AM05 predicts that MgY2Al (Fm-3m) has an average volume per atom of 24 Å3/atom.

DFT-r2SCAN gives CdHgSe2 (I-42d) an average volume per atom of 29 Å3/atom.

DFT-r2SCAN gives NbAg3 (P4/nmm) (remark: doubtful: two programs disagree under PBEsol) an average volume per atom of 18 Å3/atom.

AM05 gives Cs2Rb2NaAg3S4 (Fmm2) an average volume per atom of 27 Å3/atom.

DFT-r2SCAN predicts that Pb5S3Se2 (R-3m) (-1.5% uniaxial strain along [0001]) has an average volume per atom of 28 Å3/atom.

DFT-r2SCAN gives BaCuBiTe3 (P21/m) an average volume per atom of 34 Å3/atom.

DFT-r2SCAN gives V4PdZn (P4/mmm) an average volume per atom of 14 Å3/atom.

PBEsol+D3(BJ) predicts that chalcopyrite MgGeP2 has an average volume per atom of 21 Å3/atom.

vdW-DF-cx gives Zr3V2Zn (P4/mmm) (remark: not the ground state; doubtful) an average volume per atom of 18 Å3/atom.

DFT-PBEsol predicts that HfZrNi4 (F-43m) has an average volume per atom of 13 Å3/atom.

DFT (LDA) gives AgAuCl4 (C2/c) (+2% biaxial strain in the (001) plane) an average volume per atom of 22 Å3/atom. Experimentally, unstrained AgAuCl4 (C2/c) has a volume of 24.88 Å³/atom (diffraction).

r2SCAN+rVV10 predicts that Hf2SnS6 (P-3m1) has an average volume per atom of 23 Å3/atom.

DFT-r2SCAN gives Ag3C3N3TeS2 (Cm) an average volume per atom of 25 Å3/atom.

DFT-HSE06 predicts that awaruite (Ni3Fe) (+2.4% biaxial strain in the (001) plane) has an average volume per atom of 11 Å3/atom. In the lab, unstrained Ni3Fe (Pm-3m) shows a volume of 11.14 Å³/atom (diffraction).

DFT-HSE06 predicts that Sc2Pt4Cu2B (I4/mmm) has an average volume per atom of 15 Å3/atom.

HSE06+D3 gives HOF (P212121) (at 4 GPa) an average volume per atom of 8 Å3/atom.

DFT-PBEsol gives Zr3Sc3Ru2Rh4 (I4/mmm) an average volume per atom of 17 Å3/atom.

r2SCAN+D3(BJ) gives CdHg5Se2Te4 (Cm) (at 2 GPa) an average volume per atom of 31 Å3/atom.

PET-OMAD-S (machine-learned potential) predicts that WMoRu2 (I4/mmm) has an average volume per atom of 14 Å3/atom.

MACE-MPA-0 (machine-learned potential) gives MgCd3SeSTe2 (Pm) an average volume per atom of 32 Å3/atom.

DFT-r2SCAN predicts that SnSi7 (P3m1) has an average volume per atom of 22 Å3/atom.

DFT-r2SCAN gives SrCaNiGa (R3m) an average volume per atom of 30 Å3/atom.

DFT-PBEsol predicts that CdZn4SeTe4 (R3m) (-2.4% biaxial strain in the (10-10) plane) has an average volume per atom of 27 Å3/atom.

r2SCAN+rVV10 predicts that Cu3Sn (P63/mmc) (+3% biaxial strain in the (11-20) plane) has an average volume per atom of 14 Å3/atom. As measured, unstrained Cu3Sn (Cmcm) has a volume of 14.28 Å³/atom (293 K, diffraction).

DFT-PBEsol gives Ti2Mo2C3 (C2/m) an average volume per atom of 11 Å3/atom.

r2SCAN+rVV10 gives TiS3 (Cmcm) (-0.75% biaxial strain in the (010) plane) an average volume per atom of 19 Å3/atom. As measured, unstrained TiS3 (P21/m) has a volume of 18.12 Å³/atom (293 K, diffraction).

PET-OMat-S (machine-learned potential) predicts that Nb3Mo3RuIr (Pmm2) has an average volume per atom of 16 Å3/atom.

DFT-PBEsol gives In3Al2N3Sb2 (R3m) an average volume per atom of 19 Å3/atom.

DFT-r2SCAN gives Cd3S2Te (I-4m2) an average volume per atom of 28 Å3/atom.

DFT-PBEsol predicts that chalcopyrite CuBSe2 (I-42d) (+0.5% biaxial strain in the (001) plane) has an average volume per atom of 17 Å3/atom.

DFT-r2SCAN predicts that GaAlB2N4 (R3m) (at 6 GPa) has an average volume per atom of 8 Å3/atom.

rev-vdW-DF2 gives BaAu3In (I4mm) an average volume per atom of 26 Å3/atom.